crystal; symmetry; system; theory; remark; result; experiment
cubic Ti2C; -; -0.5% biaxial strain in the (001) plane; DFT-PBEsol; -; "DOS near EF (about ±0.4 eV) 0.528 states/eV per atom; strain energy per atom 0.448 meV atom⁻¹; average in-plane normal stress (+ tensile, − compressive) -1.034 GPa"; -
HgCdSeTe; R3m, #160; on the lattice of HgZnSeTe; DFT-PBE; -; "avg. NN distance rNN 2.657 Å; mean distance d_avg of the 4 nearest atoms from the Cd site 2.671 Å"; -
Zr2TiMoTe8; P2/m, #10; -; rev-vdW-DF2; -; enthalpy of formation -0.62 eV per atom; -
ScInAl2O6; P-3m1, #164; -; DFT-PBEsol; without LO-TO splitting; highest Γ-point phonon frequency 774 1/cm; -
L10 PtZn; -; -; DFT-PBE; -; atomic volume 14.6 Å³ per atom; volume = 14.40 Å³/atom (diffraction)
Ge3C2; Imm2, #44; -; GFN1-xTB (tight binding); -; DOS near EF (about ±0.2 eV) 0.147 states/eV per atom; -
Hf4Sn2SiGeO16; Pmmm, #47; +1% uniaxial strain along [010]; PET-OMat-S (machine-learned potential); -; atomic volume 11.8 Å³ per atom; -
Nb2PtPdSi2; Pmn21, #31; +2% biaxial strain in the (001) plane; DFT-PBEsol; -; atomic volume 15.2 Å³ per atom; -
Zn2Sn3O8; C2/m, #12; at 3 GPa; PBE0@PBE; -; theoretical VBM–CBM gap 4.07 eV; -
BiSbSeTe2; Cm, #8; -; PET-MAD-S 1.6+D3(BJ) (machine-learned potential); -; lowest zone-centre optic mode frequency (negative when imaginary) 28.92 1/cm; -
Ta5C3; P63/mcm, #193; -; PET-OMat-S (machine-learned potential); -; lowest zone-centre optic mode frequency (negative when imaginary) -281.6 1/cm; -
AuAgHg2; Pmm2; -2.25% biaxial strain in the (001) plane; DFT-PBEsol; -; "unit cell dimension a 2.989 Å; lattice parameter b 4.635 Å; c lattice constant 5.379 Å; mass per unit volume 15.73 g cm⁻³; avg. NN distance rNN 2.895 Å; min. Ag–1NN distance 2.890 Å"; -
NaPb; Pm-3m, #221; -; optB88-vdW; -; atomic volume 28.9 Å³ per atom; NaPb (I41/acd): volume = 31.04 Å³/atom (diffraction)
rock-salt InN; Fm-3m; +2.4% biaxial strain in the (001) plane, other dimensions held; MACE-MPA-0 (machine-learned potential); -; lowest zone-centre optic mode frequency (negative when imaginary) 86.49 1/cm; -
cubic perovskite YAlO3; Pm-3m; -; DFT-PBE; -; atomic volume 10.2 Å³ per atom; YAlO3 (P63/mmc): volume = 12.34 Å³/atom (diffraction)
Ta2ReMoP4; P3m1, #156; -; PET-OMat-S (machine-learned potential); -; bulk modulus B0 210 GPa; -
MgCo6Ge3Si3; P-6m2, #187; at 3 GPa; rSCAN; -; DOS near EF (about ±0.4 eV) 0.428 states/eV per atom; -
Zr2S3Se; P3m1, #156; -; PBE+D3(BJ); -; "mass per unit volume 4.410 g cm⁻³; avg. NN distance rNN 2.577 Å; unit cell dimension a 3.661 Å; mean distance d_avg of the 6 nearest atoms from the Zr site 2.589 Å"; -
SrNi2Sb2; P-4m2, #115; -; DFT-PBE; -; atomic volume 22.4 Å³ per atom; -
CoAu2Cu; C2/m; -; RPBE; without LO-TO splitting; highest Γ-point phonon frequency 219 1/cm; -
fct CoPt; -; -; DFT-PBEsol; without LO-TO splitting; highest Γ-point phonon frequency 224 1/cm; -
HgZn4As3; P4/mmm, #123; -; DFT-PBEsol; -; atomic volume 20.2 Å³ per atom; -
NaBaCoF6; Cc; -; PBE+U; -; maximum spin magnetic moment on a single atom 3.270 μ_B; -
FeSi-type OsSi; P213, #198; -; DFT-PBE; -; "mass per unit volume 13.17 g cm⁻³; avg. NN distance rNN 2.387 Å; unit cell dimension a 4.793 Å; mean distance d_avg of the 13 nearest atoms from the Os site 2.744 Å"; density = 13.704 g/cm³ (X-ray), a = 4.729 Å (cubic FeSi type, 300 K)